Task: estimate the PBEsol result for the (11-20) surface of MgZnO2 (P3m1) (4.9 Å film).
Answer: calculated band-gap energy 2.28 eV
In experiments on MgZnO2 (alloy, P63mc), the band gap is 4.5 eV (film).